WCoSi (space group Pnma) by r2SCAN -> bulk modulus B0 276 GPa
Fe2RhP (space group I-4) by r2SCAN -> calculated density 8.18 g/cm³, cohesive energy per atom 4.89 eV atom⁻¹, total density of states (TDOS) at EF 0.551 per eV per atom
LaIr3Zn4 (space group P4/mmm) by PBE -> calculated density 10.92 g/cm³, formation energy ΔEcp relative to the most competing phases 114 meV per atom, cohesive energy per atom 4.11 eV atom⁻¹, total density of states (TDOS) at EF 0.35 per eV per atom
Ba2LaTaO6 (space group Fm-3m) by r2SCAN -> magnetic moment 0.00 μ_B/atom
ZnMoO4 (space group P63mc) by r2SCAN -> calculated density 2.45 g/cm³, formation energy ΔEcp relative to the most competing phases 43 meV per atom, cohesive energy per atom 5.02 eV atom⁻¹ [experiment: ZnMoO4 (P-1): density 4.34 g/cm³]
SrFe2O4 (space group P-31m) by r2SCAN -> largest atomic magnetic moment 3.45 Bohr magnetons, saturation magnetization 0.00 T, energy change from FM to the most stable non-FM ordering -469 meV per magnetic atom
SrPa2O6 (space group Immm) by r2SCAN -> calculated density 8.78 g/cm³, formation energy ΔEcp relative to the most competing phases 11 meV per atom, cohesive energy per atom 7.34 eV atom⁻¹
Ruddlesden-Popper Sr2TiO4 (space group I4/mmm) by HSE06 -> calculated bandgap 3.57 eV [experiment: band gap 3.52 eV (powder, 295 K, diffuse reflectance)]
NbSe2I2 (space group C2/m) by HSE06 -> calculated bandgap 1.79 eV
ScMnCo4 (space group F-43m) by r2SCAN -> total density of states (TDOS) at EF 1.04 per eV per atom
RbEuHf2O6 (space group P-31m) by r2SCAN (remark: the magnetic order is undecided) -> largest atomic magnetic moment 5.95 Bohr magnetons, saturation magnetization 0.36 T, energy change from FM to the most stable non-FM ordering 0.0 meV per magnetic atom
Mn2NiGe2 (space group Pnma) by r2SCAN -> calculated density 7.21 g/cm³, cohesive energy per atom 4.00 eV atom⁻¹, total density of states (TDOS) at EF 0.265 per eV per atom